DFT results

## KAsF6 (C2/m, #12)
MACE-MPA-0+D3(BJ) (machine-learned potential) results
volume: 16 Å³/atom
measured: KAsF6 (R-3): volume = 14.17 Å³/atom (291 K, diffraction)

## CoPt2Ni9 (P-3m1)
HSE06 hybrid DFT results
volume: 12 Å³/atom